Computed values

vanadium disulfide (VS₂) (R-3m), two-dimensional crystal, 3-layer / PBE+D3(BJ) / workfunction 5.5 eV
cobalt (Co) (Fm-3m) / DFT (LDA) / mean density of states in a window of roughly ±0.2 eV centred on E_F 1.205 states/eV per atom / average electron speed at the Fermi level 3.616 10⁵ m/s / spin polarization around the Fermi energy -73.92 % / max. atomic spin moment m_s 1.682 Bohr magnetons [experiment: Co (cubic close-packed (fcc), nanocrystalline, Fm-3m): ordered moment 1.8 μB (film, 21.6 nm, for Co, 300 K, SQUID magnetometry)]
Janus PtSSe (P3m1), two-dimensional crystal, layer number N = 1 / DFT-r2SCAN (remark: doubtful) / E_vac − E_VBM 6.6 eV
MoO2 (Fd-3m), (001) surface, 8.1 Å film / BLYP (remark: doubtful) / workfunction 4.1 eV [experiment: MoO2 (P21/c): work function 5.9 eV (photoemission spectroscopy)]
alpha-tin (110), 11.6 Å thick hydrogen-passivated film / PET-OMAD-S (machine-learned potential) / excess energy per unit surface area vs. the bulk and free H₂ molecules 0.498 J/m²
In₂Ga₂AsSc₃N₈ (Pm) / DFT-r2SCAN / density ρ 5.214 g/cm3 / mean nearest-neighbor separation 2.032 Å / length of lattice vector a 6.147 Å / b-axis lattice constant 3.509 Å / lattice parameter c 10.20 Å / conventional unit-cell parameter β 90.31 °
Ga₃Al₂P₃As₂ (Imm2) / DFT-PBE (remark: doubtful) / electron band mass 0.45 m0
bcc iron, Co(Fe) defect, site fraction 1/32 / DFT-PBE / ΔE_sub -0.1 eV
orthorhombic ZnGeN2 (Pna21) / PET-MAD-S 1.6+D3(BJ) (machine-learned potential) / enthalpy of formation -0.4 eV per atom
ScInAlN₃ (11-20) (P3m1), film thickness 7.9 Å / DFT-PBE / E_vac − E_VBM 4.1 eV
selenium monosulfide (SeS) (P4/mmm) / DFT-PBE / V/N 20 Å³ per atom
CoNi₃Ag₄Cu₈ (P3m1) / PET-OMat-S (machine-learned potential) / elastic stiffness coefficient c44 39.30 GPa / ω_max(Γ) of the simulation cell 270.9 1/cm / E_mix (ref. CoAgCu₂ and NiAgCu₂, both P3m1) 7.551 meV atom⁻¹ / ν_VRH 0.342 / v_L (polycrystal) 4.610 km s⁻¹ / v_t (polycrystal) 2.262 km s⁻¹